r2SCANh gives iron(II) selenide (FeSe) (space group I-4m2, no. 119) a theoretical band gap of 2.0 eV.
an optimally tuned hybrid with spin-orbit coupling predicts that Li5Al3B2Te10 (space group I-4, no. 82) has a theoretical band gap of 3.1 eV.
HSE06 gives Pt2SeS (space group P-4m2, no. 115) a theoretical band gap of 1.4 eV.
an optimally tuned hybrid with spin-orbit coupling gives wurtzite silver(I) bromide (space group P6_3mc, no. 186) a theoretical band gap of 3.6 eV. As measured, AgBr (rock-salt, Fm-3m) has a band gap of 2.7 eV.
r²SCAN gives Na2AgAl4Si2 (space group I4/mmm, no. 139) a theoretical band gap of 0.0 eV.
PBE0 gives scandia (Sc2O3) (space group C2/m, no. 12) a theoretical band gap of 6.3 eV. As measured, Sc2O3 (Ia-3) has a band gap of 5.7 eV.
HSE06 gives CaNH (space group R3m) a theoretical band gap of 3.1 eV.
evGW0 predicts that zincblende beryllium sulphide (space group F-43m, no. 216) has a theoretical band gap of 5.0 eV. In experiments on BeS (F-43m), the band gap is 5.5 eV.
r2SCANh gives LiGa2PS2 (space group Cmc2_1, no. 36) a theoretical band gap of 2.8 eV.
HSE06 predicts that indium monoselenide (InSe) (space group Pbca, no. 61) has a theoretical band gap of 1.8 eV. Measurements on InSe (γ) find a band gap of 1.25 eV (direct, bulk).
r²SCAN gives LaZnSi (space group P-6m2, no. 187) a theoretical band gap of 0.0 eV.
r²SCAN predicts that Ho7FeNi8Sb8 (space group F-43m) (remark: 4f levels left out) has a theoretical band gap of 0.3 eV.
HSE06 predicts that Ti3O3N2 (space group Cmcm, no. 63) has a theoretical band gap of 2.8 eV.
HSE06 predicts that mercurous tungstate (Hg2WO4) (space group C2/c, no. 15) has a theoretical band gap of 3.0 eV.
HSE06 gives BaLaNb2O3N3 (space group P1, no. 1) a theoretical band gap of 2.8 eV.
r²SCAN predicts that Na2Li2Ba5Pb2Sb4 (space group P-3m1, no. 164) has a theoretical band gap of 0.0 eV.
HSE06 gives MgZnCl4 (space group P21/c) a theoretical band gap of 6.0 eV.
DD-RSH-CAM gives aluminium vanadate (AlVO4) (space group Cmcm, no. 63) a theoretical band gap of 6.5 eV.
r2SCAN+U predicts that Mg15NiO16 (space group R-3m, no. 166) has a theoretical band gap of 4.0 eV.
r2SCAN+rVV10 predicts that Ag2In2Te3S (space group C2, no. 5) has a theoretical band gap of 0.6 eV.
HSE06 predicts that Ca2OBr2 (space group P2_1/m, no. 11) has a theoretical band gap of 5.3 eV.
r²SCAN predicts that K6Cd3V4S16 (space group I-43d, no. 220) has a theoretical band gap of 1.6 eV.
HSE06 gives Sr10(AsO4)6(O2) (space group P-3) a theoretical band gap of 4.3 eV.
r²SCAN predicts that TiNbCd2 (space group P4mm, no. 99) has a theoretical band gap of 0.0 eV.
r2SCAN+rVV10 predicts that Pb3Bi2Te6 (space group R-3m) (remark: without spin-orbit coupling) has a theoretical band gap of 0.8 eV.
DD-r2SCANH predicts that silicon carbide (SiC) (space group Pnnm, no. 58) has a theoretical band gap of 3.6 eV. When SiC (4H polytype, P63mc) is measured, the band gap is 3.26 eV.
HSE06 gives MoBO3 (space group R-3c, no. 167) a theoretical band gap of 3.1 eV.
r²SCAN predicts that Ti4MoN4 (space group I4/m, no. 87) has a theoretical band gap of 0.0 eV.
HSE06 predicts that InGa2N3 (space group Cc, no. 9) has a theoretical band gap of 1.9 eV.
HSE06 gives Ba3GeTe5 (space group Pnma) a theoretical band gap of 1.3 eV.
HSE06 gives Cd3FeSe4 (space group Pmm2, no. 25) a theoretical band gap of 1.8 eV.
HSE06 with spin-orbit coupling gives AgAsS2 (space group Cc, no. 9) a theoretical band gap of 1.0 eV. Measurements on AgAsS2 (phase not stated) find a band gap of 2.08 eV (295 K, indirect, polarization perpendicular to crystal axis, indirect absorption edge).